At the DFT (LDA) level, CaGe2O5 in P-1, No. 2 shows a volume per atom of 11 Å³/atom. Measurements on it find a volume of 11.35 Å³/atom (diffraction). At the DFT-PBEsol level, L12 AlCu3 in Pm-3m, No. 221 shows a volume per atom of 12 Å³/atom. According to hybrid DFT (HSE06), SSe7Zr4 in R3m, No. 160 has a volume per atom of 26 Å³/atom. At the SevenNet-l3i5+D3(BJ) (machine-learned potential) level, Ga3In3SSe5 in Cm, No. 8 shows a volume per atom of 27 Å³/atom. According to DFT (r2SCAN), K2Rb3AuO2Te in Pmm2 has a volume per atom of 32 Å³/atom. According to rVV10, In2SSb2Te5 in Cm, No. 8 has a volume per atom of 32 Å³/atom. At the PET-OMAD-S+D3(BJ) (machine-learned potential) level, gamma-N4Si3 shows a volume per atom of 8 Å³/atom. Experiment gives N4Si3 (P63/m) a volume of 10.39 Å³/atom (150 K, diffraction). At the DFT-PBEsol level, intermetallic K4Cd2PbSn in Amm2, No. 38 shows a volume per atom of 37 Å³/atom. According to DFT (r2SCAN), intermetallic Hf2Bi in I4/mmm, No. 139 has a volume per atom of 23 Å³/atom. According to DFT-PBEsol, ZnWO4 in P21/c has a volume per atom of 11 Å³/atom. Measurements on ZnWO4 (P2/c) find a volume of 11.03 Å³/atom (diffraction). At the rev-vdW-DF2 level, HfSnTe2 in P4mm shows a volume per atom of 27 Å³/atom. According to PET-MAD-S 1.6 (machine-learned potential), intermetallic Au3Cu2 in C2/m, No. 12 has a volume per atom of 15 Å³/atom.